Calculated properties

Sr3GeO5 (space group I4/mcm) by DFT-r2SCAN => formation energy per atom -2.77 eV per atom
Dy4Rh7Ge6 (space group Im-3m, no. 229) by DFT-r2SCAN => formation energy per atom -1.02 eV per atom
BiAs3Se6 (space group P2_1/m, no. 11) by r2SCAN+rVV10 => formation energy per atom -0.18 eV per atom
LaRuSn (space group Pnma, no. 62) by DFT-r2SCAN => formation energy per atom -0.56 eV per atom
RbCm(SO4)2 (space group P2/c, no. 13) by DFT-r2SCAN => formation energy per atom -2.20 eV per atom
Pt2Cu (space group Cmcm, no. 63) by DFT-r2SCAN => formation energy per atom -0.13 eV per atom
C11H11N3O2S (space group P-1, no. 2) by r2SCAN+rVV10 => formation energy per atom -0.14 eV per atom
TiRuOsSi (space group F-43m) by DFT-r2SCAN => formation energy per atom -0.84 eV per atom
C6H15NO8 (space group P2_1, no. 4) by r2SCAN+rVV10 => formation energy per atom -0.72 eV per atom
NiMnSnSe3 (space group P21/m) by r2SCAN+rVV10 => formation energy per atom -0.49 eV per atom
ScInSnBr6 (space group P312, no. 149) by r2SCAN+rVV10 => formation energy per atom -1.27 eV per atom
Li2AgPtCl8 (space group P-1, no. 2) by DFT-r2SCAN => formation energy per atom -1.06 eV per atom
Ba2CuMoO6 (space group C2/m, no. 12) by DFT-r2SCAN => formation energy per atom -2.37 eV per atom
Cs2RbI3 (space group P-3m1, no. 164) by r2SCAN+rVV10 => formation energy per atom -1.74 eV per atom
Tl2PbCl8 (space group C2/m, no. 12) by r2SCAN+rVV10 => formation energy per atom -1.01 eV per atom
LaAs3 (space group C2/m, no. 12) by DFT-r2SCAN => formation energy per atom -0.84 eV per atom
Y6NiIr (space group Pmc2_1, no. 26) by DFT-r2SCAN => formation energy per atom -0.39 eV per atom
V2AlC (space group R3m) by DFT-r2SCAN => formation energy per atom -0.57 eV per atom; vs measured: V2AlC (P63/mmc): formation enthalpy -188 kJ/mol, or -0.488 eV per atom (give or take 0.037, at 298 K, from a reaction's equilibrium temperature)
CsTbGeS4 (space group P2_1, no. 4) by r2SCAN+rVV10 => formation energy per atom -1.51 eV per atom
Ba2AgBiO6 (space group Fm-3m, no. 225) by DFT-r2SCAN => formation energy per atom -1.65 eV per atom
Na2CoH2F8 (space group C2/m) by r2SCAN+U => formation energy per atom -2.19 eV per atom
TiZnIn2 (space group P4/mmm, no. 123) by DFT-r2SCAN => formation energy per atom -0.17 eV per atom
SrRhAl6 (space group P4/mmm) by DFT-r2SCAN => formation energy per atom -0.46 eV per atom
Nb3O2Cl5 (space group Pnnm) by DFT-r2SCAN => formation energy per atom -1.96 eV per atom